Calculated properties

According to PBE+D3(BJ), TiSnS4 [P3m1] has a volume of 20.6 Å³/atom.
According to B3LYP, wurtzite SiGe has a computed smallest direct gap of 1.576 eV.
According to LDA, a sheet of ZrSe2 (remark: without LO-TO splitting) has a highest zone-center phonon frequency of 259 cm-1.
According to rigid-ion Morse (force field), MgZn4O5 [No. 119] (at 5 GPa) has a volume of 11.4 Å³/atom.
At the PBE level, sodium lanthanum titanate [No. 65] shows a volume of 11.9 Å³/atom.
According to HSE06, Sc2ZrHfO7 [No. 36] has a computed band gap of 4.70 eV.
As measured, unstrained TaC (Fm-3m) has a volume of 11.04 Å³/atom (diffraction). At the LDA level, rock-salt TaC [Fm-3m] (-3% biaxial strain in the (001) plane) shows a volume of 10.2 Å³/atom.
In experiments on MgGeN2 (wurtzite-derived orthorhombic, Pna21), a = 5.494, b = 6.611, c = 5.166 Å (powder, on the paper's own axes). In experiments on unstrained MgGeN2 (Pna21), the density is 4.41 g/cm³ (X-ray density, X-ray powder diffraction). At the PBEsol level, orthorhombic magnesium germanium nitride [No. 33] (ε_[001] = +1.5%, uniaxial) shows a lattice constant a of 5.488 Å, a lattice constant b of 6.590 Å, a lattice constant c of 5.251 Å, a density of 4.370 g/cm³, a mean distance to the nearest neighbour of 1.916 Å and a shortest distance from Ge to its first shell of neighbours of 1.858 Å.
At the PBEsol level, ReTe2 [Pa-3] shows a net magnetic moment of 0.27 μB/atom.
According to LDA, Mg2Cu3Ag [No. 166] has a density of states within about 0.2 eV of the Fermi level of 0.401 states/eV per atom.
According to r2SCAN+D3(BJ)-ATM, Zr4HfO10 [No. 71] (remark: doubtful) has a hole mass (harmonic mean over directions) of 0.713 m_e.
When BN (phase not stated) at ambient pressure is measured, the density is 2.27 g/cm³ (theoretical density). When BN (α-BN, graphite type, P-6m2) at ambient pressure is measured, a = 2.504, c = 6.674 Å. According to rev-vdW-DF2, boron nitride [No. 187] (at 1.5 GPa) has a lattice constant a of 2.507 Å, a lattice constant c of 6.262 Å, a density of 2.418 g/cm³, a mean distance to the nearest neighbour of 1.448 Å, a shortest distance from B to its first shell of neighbours of 1.448 Å and a longest distance from B to its first shell of neighbours of 1.448 Å.